Computed values

HSE06 gives ScRuZn5 (space group P4/mmm) (remark: without LO-TO splitting) a top zone-centre optical mode of 260 cm⁻¹.
PBEsol predicts that Sr3Hg2P4 (space group C2/m) has a crystal density of 6.061 g/cm3, an avg. NN distance rNN of 2.682 angstrom, an a-axis lattice constant of 15.91 angstrom, a lattice constant b of 4.342 angstrom, a cell length c of 6.745 angstrom and a conventional-cell β of 112.1 deg.
r2SCAN gives Ba2Si3O8 (space group P21) a lowest Γ-point phonon frequency excluding acoustic modes (imaginary reported as negative) of 51.70 cm⁻¹, a mean high-frequency relative permittivity of 2.684 and a long-wavelength index of refraction (isotropic average) of 1.639. In experiments on Ba2Si3O8 (P21/c), the refractive index is 1.641 (powder, at 656 nm, greatest principal value, immersion).
HSE06 predicts that CsAgS3 (space group C2/c) (-1% isotropic strain within the (001) plane) has a computed smallest valence-to-conduction band gap at the same k-point of 2.743 eV, a hole conductivity effective mass (directional harmonic mean) of 2.777 m_e, a ΔE vs. the undeformed cell of 0.568 meV atom⁻¹ and an average in-plane normal stress (+ tensile, − compressive) of -0.155 GPa.